Computed values

## SrFe₂P₄O₁₄ (P-1, No. 2), -1.5% (001) biaxial strain
rSCAN results
remark: not the ground state; doubtful
effective mass of electrons: 7.91 m₀

## LiCoF4 (P21/c)
DFT (r2SCAN) results
remark: not the ground state
maximum spin magnetic moment on a single atom: 3.054 μB
experiment: ordered moment 3.62 μB (for Co, 2 K, neutron powder diffraction)

## ordered Sn₀.₅Ge₀.₅O₂ (Cmmm, No. 65), -2% (001) biaxial strain
PBEsol+D3(BJ) results
lowest zone-center optical phonon frequency (negative if imaginary): -39.11 cm^-1

## Ge₂Bi₃SbTe₈, freestanding sheet
DFT (PBEsol) results
IP: 5.09 eV

## Pb2SnMg2S5 (R3m)
PET-MAD-S 1.6 (machine-learned potential) results
remark: without LO-TO splitting
top zone-centre optical mode: 330 cm^-1

## LaLuO₃ (lanthanum lutetium oxide) (P3m1, No. 156), +1.2% (0001) biaxial strain
PBE+D3(BJ) results
average volume per atom: 14.4 Å3/atom

## BiSbS3, sheet, +1.5% uniaxial strain in its plane, at right angles to a shortest lattice vector
PET-OMat-S (machine-learned potential) results
energy difference ΔE with respect to the unstrained lattice: 1.137 meV/atom
σ2D (uniaxial, tensile positive): 0.873 N/m

## 4H-copper
DFT-LDA results
average DOS within approximately ±0.2 eV of the Fermi level: 0.290 states/eV per atom

## GeS (germanium monosulfide), freestanding sheet, ε_biax = +1% in plane
DFT (PBEsol) results
lowest zone-center optical phonon frequency (negative if imaginary): 84.13 cm^-1

## AsCl₃ (arsenic trichloride), freestanding sheet
DFT-LDA results
E_vac − E_CBM: 4.51 eV

## TaTiS₂Se₂ (P-6m2, No. 187)
PBE+D3(BJ) results
density ρ: 6.275 g/cc
average nearest-neighbor distance: 2.511 Å
lattice parameter a: 3.362 Å
lattice parameter c: 12.19 Å
average distance from the Ti site to its 6 nearest neighbors: 2.539 Å

## Li4In3GaSe8 (R3m)
DFT (PBE) results
remark: doubtful: the gap is so narrow that the bands may be crossed or inverted
calculated min. direct gap: 0.125 eV

## KGaF₄ (potassium tetrafluorogallate) (I-4m2, No. 119)
PET-MAD-S 1.6 (machine-learned potential) results
single-crystal elastic constant C44: 15.93 GPa
Poisson's ratio (Hill): 0.271
polycrystalline P-wave velocity: 3.856 km/s
aggregate shear-wave velocity VS: 2.160 km/s
ΘD (elastic): 285.8 K

## Co2Au3In3 (P3m1), +1.5% uniaxial strain along [0001]
rVV10 results
lattice parameter a: 3.895 Å
lattice parameter c: 13.14 Å
density ρ: 10.13 g/cc
average nearest-neighbor distance: 2.651 Å
d_min(Au–first shell): 2.478 Å
maximum distance from Au to its first-shell neighbors: 3.061 Å

## tetragonal chromium monoboride
DFT-LDA results
average DOS within approximately ±0.2 eV of the Fermi level: 0.540 states/eV per atom

## auricupride (AuCu₃), +3% strain along [001], no Poisson relaxation
DFT (r2SCAN) results
average DOS within approximately ±0.2 eV of the Fermi level: 0.297 states/eV per atom
average band velocity magnitude at EF: 8.838 10⁵ m/s
energy difference ΔE with respect to the unstrained lattice: 5.999 meV/atom
σ (uniaxial, tension positive): 5.514 GPa